DFT results

## trigonal MoReS3Se [P3m1, No. 156]
LDA results
net moment: 0.04 μB/atom

## monoclinic Mn2SrO5 [C2, No. 5]
PBE+U results
net moment: 0.76 μB/atom

## Nb3ReS4Se4 [P3m1], at 4 GPa
optB88-vdW results
net moment: 0.02 μB/atom

## monoclinic Ni2CoFe3 [C2/m, No. 12], +2% uniaxial strain along [001]
PBEsol results
net moment: 1.76 μB/atom

## NiAs-type chromium monotelluride [P63/mmc, No. 194]
MS2 results
remark: not the ground state
net moment: 0.00 μB/atom
measured: saturation moment per atom = 1.2 μB

## tetragonal NiScO3 [P4mm, No. 99], on the lattice of ScFeO3
PBE+U results
net moment: 0.21 μB/atom

## rhombohedral Hf2NiFeO6 [R3, No. 146], +4.5% biaxial strain in the (0001) plane, other dimensions held
PBEsol results
net moment: 0.60 μB/atom

## LaCrSb3 [Pbcm]
LDA results
net moment: 0.43 μB/atom
measured: net moment = 0.322 μB/atom (roughly, in 5 T along the easy axis, at 2 K, by SQUID magnetometry, on a single crystal)

## monoclinic V6Na3O13 [C2/m, No. 12]
r²SCAN results
net moment: 0.32 μB/atom

## Heusler SnFeRu2, +2.4% biaxial strain in the (001) plane, other dimensions held
LDA results
net moment: 0.99 μB/atom
measured: unstrained SnFeRu2 (Heusler, Fm-3m): saturation moment per atom = 0.825 μB (77 K, in a field of 7 kOe)

## trigonal NiCoRu2 [P3m1, No. 156]
r²SCAN results
net moment: 0.64 μB/atom

## hexagonal NiMnP [P-62m, No. 189]
LDA results
net moment: 0.69 μB/atom